Calculated properties

* HLi2Pd2 (space group P4/mmm, no. 123), compare: elements: RPBE RPBE equilibrium volume 12.22 Å3/atom, E_form (GGA-RPBE) -0.371 eV per atom
* O4SrTb2 (space group Pnma, no. 62): r2SCAN average volume per atom 15 Å3/atom [expt.: volume 14.91 Å³/atom (diffraction)]
* O7PbTi3 (space group P21/m, no. 11): r²SCAN+rVV10 acceptor ionisation energy in the hydrogen-like model 41.0 meV, orbit radius of an acceptor-bound hole in the hydrogenic model 3.9 Å, effective static dielectric constant seen by a point charge 44.8
* Ba3CuGa2 (space group C2/c, no. 15): r2SCAN modulus of rigidity (G) 12 GPa, Young modulus 32 GPa
* CuGe2As3 (space group Cc), (010) surface: r2SCAN workfunction 4.8 eV
* FeSiTa (space group Pnma, no. 62): r2SCAN incompressibility 196 GPa
* La6CoO12 (space group R-3): r²SCAN+rVV10 E_f -3.0 eV per atom
* (10-11)-oriented CuGa3Ta2 surface (space group P63/mmc, no. 194): r2SCAN workfunction 4.4 eV
* layered lithium niobite: HSE06 computed band-gap energy 2.4 eV
* Nb4SiC2 (space group P63/mmc), (20-21) surface: r2SCAN workfunction 3.9 eV
* orthorhombic NaTaO3 (space group Pnma), (120) surface: r2SCAN surface energy σ 1.3 J/m^2
* ordered Mg0.8Hg0.2S (space group R3m, no. 160): HSE06 computed min. direct gap 2.29 eV, computed SOC-corrected band gap 2.28 eV
* Ba2O5W (space group Pnma, no. 62): HSE06 net magnetic moment μ 0.0 μB/atom
* PbSb2Te4 (space group R-3m, no. 166): HSE06 computed min. direct gap 0.61 eV, computed SOC-corrected band gap 0.09 eV
* (001)-oriented Al4Tb surface (space group Imma, no. 74): r2SCAN workfunction 4.1 eV
* HfLi2MoO6 (space group Pc, no. 7): TASK computed band-gap energy 2.2 eV
* PbLa2Te4 (space group I-42d): r²SCAN+rVV10 computed band-gap energy 1.6 eV
* Cu2VO3(AsO4) (space group Cm): r²SCAN+U E_f -1.5 eV per atom
* Sc2Ni12P7 (space group P-6): r2SCAN ρ 6.82 g/cm^3, E_compound − E_competing phases -27 meV per atom, crystal binding energy relative to isolated atoms 4.97 eV per atom, DOS at EF 0.52 per eV per atom
* As4MgSi2Zn (space group I-4, no. 82), substitutional antimony on the silicon site: the study of a defect (r²SCAN, against HSE06's band edges) energy of formation of the defect with the Fermi energy at the gap centre, in the growth limit that favours it 0.91 eV, defect formation energy at mid-gap on the lowest-energy site under the most favorable growth conditions 0.91 eV
* (10-13)-oriented CdNZr2 surface (space group P63/mmc, no. 194): r2SCAN workfunction 3.8 eV
* Li2PtSb (space group F-43m, no. 216): r²SCAN+rVV10 ρ 8.85 g/cm^3, E_compound − E_competing phases -24 meV per atom, crystal binding energy relative to isolated atoms 3.75 eV per atom, DOS at EF 0.30 per eV per atom
* GaNOZn (space group Pca21, no. 29): the study of doping limits (r²SCAN+rVV10, against HSE06's band edges) p-type dopability limit above the valence band edge 1.84 eV, EC − EF at the n-type doping limit -0.33 eV
* (211)-oriented Nd2Se4Sr surface (space group I-42d, no. 122): r²SCAN+rVV10 surface energy σ 0.8 J/m^2
* Ba3O8Ta2 (space group R-3m, no. 166): HSE06 computed band-gap energy 6.1 eV
* (10-17)-oriented C3Cr2Nb2 surface (space group R-3m, no. 166): r2SCAN (remark: on (10−17), with the saddle 0.17 eV below the gas) H2O dissociation barrier starting from the gas-phase molecule at the r2SCAN level 0.00 eV
* ThAsS (space group P4/nmm): r2SCAN average volume per atom 23 Å3/atom
* AlGa2InO6 (space group C2/c, no. 15): r²SCANh computed band-gap energy 3.7 eV
* (001)-oriented InPd5Se2 surface (space group I4/mmm, no. 139): r2SCAN workfunction 5.1 eV
* T′-phase lanthanum cuprate: r2SCAN E_f -2.8 eV per atom
* (10-11)-oriented Al10MgO16 surface (space group R3m, no. 160): r2SCAN (remark: may be polar) surface energy σ 1.8 J/m^2
* KLa2NbO6 (space group C2/m, no. 12): r2SCAN average volume per atom 16 Å3/atom